First-principles data

When monoclinic H$_{4}$Si$_{3}$O$_{4}$ [P2$_{1}$, #4] is calculated with r²SCAN+D4, the cell volume per atom is 12.3 A^3/atom.
When trigonal Ba-La compound BaLa$_{11}$ [P$\bar{3}$m1, #164] is calculated with r²SCAN+rVV10, the Wulff-shape surface energy Σγ_hkl A$_{hkl}$/ΣA_hkl is 0.72 J/m^2, the proportion of the equilibrium particle surface occupied by the dominant facet type is 37 %, the particle flatness (Wulff model) is 1.58, the elongation of the Wulff polyhedron is 1, the ECS sphericity is 0.88 and the E$_{f}$ of a 5 nm nanoparticle is 0.240 eV per atom.
When tetragonal manganese copper antimonide MnCu$_{3}$Sb$_{2}$ [P4mm, #99] is calculated with r²SCAN, the shear modulus is 29 GPa and the Young's modulus is 79 GPa.
As measured, WN2 (R-3m) has a volume of 13.18 Å³/atom (diffraction). We ran r²SCAN on cubic tungsten dinitride [Fd$\bar{3}$m, #227] and found that its cell volume per atom is 25.7 A^3/atom.
When monoclinic Sc$_{6}$Mg$_{6}$ReAu$_{11}$Sn$_{12}$ [Pm, #6] is calculated with r²SCAN, the theoretical density is 8.61 g/cm^3, the energy relative to competing phases is 79 meV per atom, the cohesive energy E$_{c}$ is 3.85 eV per atom and the density of states at the Fermi level is 0.41 per eV per atom.
We ran r²SCAN on BiMgZnO2(AsO4) [P21/m] and found that its theoretical density is 5.99 g/cm^3, its energy relative to competing phases is 34 meV per atom and its cohesive energy E$_{c}$ is 4.33 eV per atom.
We ran PBEsol, at the ground state's structure on olivine-type NaLuSiO$_{4}$ and found that its estimated energy separation from the Ce³⁺ 5d state to the conduction band minimum is 0.03 eV.
We ran r²SCAN on hexagonal lithium tantalum oxide LiTaO$_{2}$ [P6$_{3}$/mmc, #194] and found that its net magnetic moment μ is 0.00 Bohr magnetons per atom.
When tetragonal niobium molybdenum oxide NbMo$_{2}$O$_{6}$ [P4$_{2}$/mnm, #136] is calculated with r²SCAN, the theoretical density is 6.11 g/cm^3, the energy relative to competing phases is 54 meV per atom, the cohesive energy E$_{c}$ is 6.16 eV per atom and the density of states at the Fermi level is 0.07 per eV per atom.
When Na5Li(C2O4)3 [P1] is calculated with r²SCAN+rVV10, the net magnetic moment μ is 0.00 Bohr magnetons per atom.
When trigonal Fe-Co-Al compound Fe$_{2}$Co$_{3}$Al [P$\bar{3}$m1, #164] is calculated with r²SCAN, the theoretical density is 7.66 g/cm^3, the cohesive energy E$_{c}$ is 4.86 eV per atom and the density of states at the Fermi level is 0.151 per eV per atom.
When orthorhombic Pd-Hg-Al compound Pd$_{2}$Hg$_{2}$Al [Cmmm, #65] is calculated with r²SCAN, the cell volume per atom is 17.5 A^3/atom.
We ran r²SCAN on the (113) facet of orthorhombic samarium ruthenium silicide SmRu$_{2}$Si$_{2}$ [Pnma, #62] and found that its vacuum work function is 4.15 eV.
When orthorhombic magnesium cobalt silicide MgCoSi [Pnma, #62] is calculated with r²SCAN, the theoretical density is 4.50 g/cm^3, the energy relative to competing phases is 11 meV per atom, the cohesive energy E$_{c}$ is 4.01 eV per atom and the density of states at the Fermi level is 0.53 per eV per atom.
We ran r²SCAN on Ba2Nb2O5N [Cmcm] and found that its cell volume per atom is 14.4 A^3/atom.
When monoclinic CsKC$_{4}$Bi$_{3}$Se [Pm, #6] is calculated with r²SCAN+rVV10, the cell volume per atom is 29.1 A^3/atom.